DFT results

NaAs (space group P4/mmm), on the lattice of NaSb by revPBE -> calculated energy gap 0.00 eV
zinc-blende CdS (space group F-43m), -0.75% biaxial strain in the (111) plane by PBEsol0 -> calculated energy gap 2.68 eV [experiment: unstrained CdS (sphalerite, F-43m): band gap 2.42 eV (298 K)]
ordered Mg0.4Zn0.6O (space group R3m), -1.5% biaxial strain in the (11-20) plane by PBE+D3(BJ) -> calculated energy gap 1.24 eV [experiment: Mg0.4Zn0.6O (alloy, wurtzite, P63mc): optical gap 4.35 eV (film, 298 K, approximate, excitonic absorption edge, barrier layers, optical transmittance)]
cubic perovskite SrTiO3, +1.5% uniaxial strain along [111] by HSE06 -> calculated energy gap 3.37 eV [experiment: unstrained SrTiO3 (Pm-3m): band gap 3.2 eV (powder, photoelectrochemical photocurrent spectrum)]
DyAlO3 (space group R-3c) by HSE06 -> calculated energy gap 4.90 eV
AlIn3P4 (space group P-43m) by PBE -> calculated energy gap 1.00 eV [experiment: AlIn3P4 (alloy, P63mc): band gap 2.05 eV (nanostructure, 300 K, cathodoluminescence)]
SrZrO3 (space group P4mm), at 5 GPa by PBE -> calculated energy gap 3.43 eV
CsYCdSe3 (space group Cmcm), +2% biaxial strain in the (010) plane by HSE06@PBE -> calculated energy gap 2.95 eV [experiment: CsYCdSe3 (Cmcm): optical gap 2.54 eV (for light along the 11.1 Å axis, at an unstated temperature, by optical absorption, on a single crystal)]
LaYCr2O6 (space group P4/mmm) by LDA (remark: not the ground state) -> calculated energy gap 0.00 eV
Cs2O (space group P63/mmc) by PBEsol+D3(BJ) (remark: doubtful: it relaxed to a cell whose proportions differ from the given one's by over 8%) -> calculated energy gap 1.03 eV [experiment: Cs2O (R-3m): optical gap 1.65 eV (an indirect edge, at 4.2 K, by optical absorption)]
GeSnO2 (space group P4mm) by PBE0@PBE -> calculated energy gap 1.96 eV
Heusler LuAu2In, +3% biaxial strain in the (001) plane by PBEsol -> calculated energy gap 0.00 eV